DFT results

1. InGaTe2 (space group I222): DFT (PBEsol) largest Te–ligand distance in the first coordination shell 2.815 Å
2. tetragonal molybdenum platinum nickel silicide MoPt2Ni3Si6 (space group P4mm, #99): DFT (PBEsol) D_calc 8.906 g cm⁻³, average nearest-neighbour interatomic distance 2.361 Å, lattice constant a 3.235 Å, length of lattice vector c 14.80 Å, mean distance between the molybdenum site and the 6 closest atoms 2.559 Å
3. β-GaAlO3 (space group C2/m): PW91 theoretical VBM–CBM gap 3.00 eV [lab value: GaAlO3 (alloy, R-3c): band gap 6.45 eV (film, XPS energy-loss onset)]
4. Ga3Al5As8 (space group P3m1): DFT-LDA conduction-band effective mass 0.12 m_0
5. monoclinic Ge1 S1 Se1 (space group Pc, #7): PBE+D3(BJ) conduction-band effective mass 0.64 m_0
6. monoclinic Cl2 Se3 (space group P21/c, #14): SevenNet-l3i5+D3(BJ) (machine-learned potential) compression modulus 14 GPa
7. orthorhombic Sr-Pt-Zn compound SrPtZn (space group Ima2, #46), +0.8% biaxial strain in the (001) plane: SevenNet-l3i5 (machine-learned potential) average volume per atom 22.8 Å³ per atom
8. Nb2CN (space group P4/mmm), +2.25% shear strain between [110] and [001]: DFT (PBEsol) average electron speed at the Fermi level 7.942 10⁵ m/s, energy difference ΔE with respect to the unstrained lattice 2.455 meV atom⁻¹, shearing stress (τ) 3.269 GPa